Computed values

Within PBE, AgCuGa2Se4 [#82] (under biaxial strain of -1% in the (001) plane) is found to have a strain energy per atom of 0.995 meV atom⁻¹ and a mean in-plane stress σ∥ (positive = tensile) of -0.649 GPa. LaSbTe [P4/nmm] was studied in MACE-MPA-0 (machine-learned potential), where its enthalpy of formation equals -1.31 eV per atom. Within MACE-MPA-0 (machine-learned potential), BaCaNb2O6 [P4/mmm] is found to have an elastic stiffness constant C44 of 38.69 GPa, a Poisson's ratio from the Hill-averaged bulk and shear moduli of 0.334, a polycrystalline longitudinal sound velocity of 6.764 km s⁻¹, a S-wave velocity of the polycrystalline material of 3.376 km s⁻¹ and a θD from the mean sound velocity of 471.2 K. Within PBEsol, Na2CoNiO4 [#164] (remark: doubtful: it includes the strain energy of another functional's geometry) is found to have an enthalpy of formation of -1.38 eV per atom. In the lab, ScAlO3 (Pnma) at ambient pressure shows a volume of 9.30 Å³/atom (293 K, diffraction). Within LDA, ScAlO3 [#161] (at 5 GPa) is found to have a volume of 9.2 Å³/atom. As measured, unstrained HgSe (F-43m) has a volume of 28.15 Å³/atom (diffraction). zinc-blende HgSe [F-43m] (+4.5% biaxial strain in the (001) plane) was studied in PBE+D3, where its volume equals 29.7 Å³/atom. Within PBE, TaMoIrCo5 [#38] (under biaxial strain of +2% in the (001) plane) is found to have an electronic DOS in a window of about ±0.2 eV centered on the Fermi energy of 0.808 states/eV per atom, a spin polarization around the Fermi energy of 3.09 %, a maximum site-projected spin moment of 0.778 μB, a strain energy per atom of 13.79 meV atom⁻¹ and a mean in-plane stress σ∥ (positive = tensile) of 8.949 GPa. Ga4Se3S [#156] was studied in LDA, where its enthalpy of formation equals -0.61 eV per atom.